| compound | symmetry | system | method | remark | result | experiment |
|---|---|---|---|---|---|---|
| RbClF | I4/mmm | - | TPSS | doubtful | direction-averaged hole mass m_h (harmonic mean) 4.817 m_0 | - |
| PtAgCu | P3m1 | - | EAM (force field) | - | second-order elastic constant C44 40.29 GPa; Poisson's ratio (Hill) 0.346; polycrystalline longitudinal sound velocity 3.901 km/s; v_t (polycrystal) 1.894 km/s; elastic Debye temperature θ_D 260.6 K | - |
| InAsO4 | Cmcm | - | LDA | - | V/N 12.6 Å³ per atom | - |
| MgZn4SeTe4 | Imm2 | - | PET-MAD-S 1.6+D3(BJ) (machine-learned potential) | - | formation enthalpy -0.70 eV per atom | - |
| InAl4AsSb4 | R3m | using the InGa4AsSb4 cell parameters | HSE | - | calculated E_g 0.57 eV | - |
| MgSnS3 | R-3 | - | HLE17 | - | electron band mass 0.20 m_0 | - |
| rutile TiO2 | - | - | rigid-ion Morse (force field) | - | V/N 10.5 Å³ per atom | volume = 10.41 Å³/atom (diffraction) |
| Sc3LiAl2 | P4/mmm | - | r²SCAN | - | a-axis lattice constant 3.335 angstrom; lattice constant c 10.77 angstrom; theoretical density 2.714 g cm⁻³; average nearest-neighbor distance ⟨d_NN⟩ 2.930 angstrom | - |